First-principles data

Task: estimate the PET-OMAD-S (machine-learned potential) result for ordered Ga₀.₂₅Sc₀.₂₅Al₀.₅N (#166).
Answer: isotropic shear modulus μ (Hill approximation) 161.8 GPa, E_VRH 393.9 GPa, elastic constant C11 485.6 GPa, elastic constant C12 126.7 GPa, elastic constant C13 84.01 GPa and elastic constant C33 531.2 GPa

Task: estimate the LDA result for CsCl-type MgPd ((001) plane strained biaxially by +2%, remaining dimensions unchanged).
Answer: D(E) averaged from about 0.2 eV below to about 0.2 eV above EF 0.418 states/eV per atom

Q: What does MACE-MPA-0 (machine-learned potential) give for TiRuNiAl (P4mm)?
A: The lowest zone-center optical phonon frequency (negative if imaginary) is 150.5 cm-1.

Q: What does LDA give for ordered Cd₀.₅Hg₀.₅Se (#160)?
A: The V/N is 27.5 Å^3/atom.

Task: estimate the SevenNet-l3i5 (machine-learned potential) result for ZrRuN (#129).
Answer: E_form 0.03 eV per atom

Task: estimate the PET-OMat-S (machine-learned potential) result for GaBP₂ (#156).
Answer: incompressibility 102 GPa

Task: estimate the PET-OMAD-S (machine-learned potential) result for rock-salt CaSe (Fm-3m) (at 4 GPa) (remark: without LO-TO splitting).
Answer: highest optical phonon frequency at Γ 208 cm-1
As measured, CaSe (Fm-3m) at ambient pressure has a highest zone-centre phonon of 168 cm⁻¹ (single crystal, infrared reflection).

Q: What does PBEsol give for Sr₂ZnAs₂ (#139)?
A: The calculated minimum direct band gap is 0.612 eV.